Task: estimate the DFT (PBE) result for Li2ZrMoO6 (R3) (remark: doubtful: it includes the strain energy of another functional's geometry).
Answer: ΔHf -2.44 eV/atom

Task: estimate the DFT (PBEsol) result for Cs2GeSe3 (C2/m).
Answer: ΔHf -0.90 eV/atom

Task: estimate the PBE+D4 result for AgSb2 (P21/c).
Answer: ΔHf 0.16 eV/atom

Q: What does RPBE give for tungsten triselenide (P-42_1m) (remark: doubtful: it includes the strain energy of another functional's geometry)?
A: The ΔHf is -0.06 eV/atom.

Task: estimate the DFT (PBEsol) result for the platinum palladium nickel silicide PtPdNi2Si4 (Pm).
Answer: ΔHf -0.61 eV/atom

Q: What does DFT (PBEsol) give for Y3GaO6 (R3)?
A: The ΔHf is -3.17 eV/atom.

Task: estimate the WC result for Ga5P2As3 (Imm2).
Answer: ΔHf -0.35 eV/atom

Task: estimate the DFT (PBEsol) result for the chromium aluminum gallium oxide Cr2AlGaO6 (R3) (remark: not the ground state).
Answer: ΔHf -2.24 eV/atom

Task: estimate the DFT (PBEsol) result for vacancy-ordered double perovskite rubidium hexachlorostannate.
Answer: ΔHf -1.56 eV/atom
Experiment gives it a formation enthalpy of -1529 kJ/mol (powder, 298 K, solution calorimetry).

Q: What does DFT (PBEsol) give for InScSi2O7 (C2)?
A: The ΔHf is -2.81 eV/atom.

Q: What does r²SCAN+D3(BJ) give for YAl2B3N6 (P-6m2) (remark: doubtful)?
A: The ΔHf is 0.25 eV/atom.

Task: estimate the DFT-LDA result for NiRu2Co intermetallic (P-6m2) (remark: doubtful: it includes the strain energy of another functional's geometry).
Answer: ΔHf 0.13 eV/atom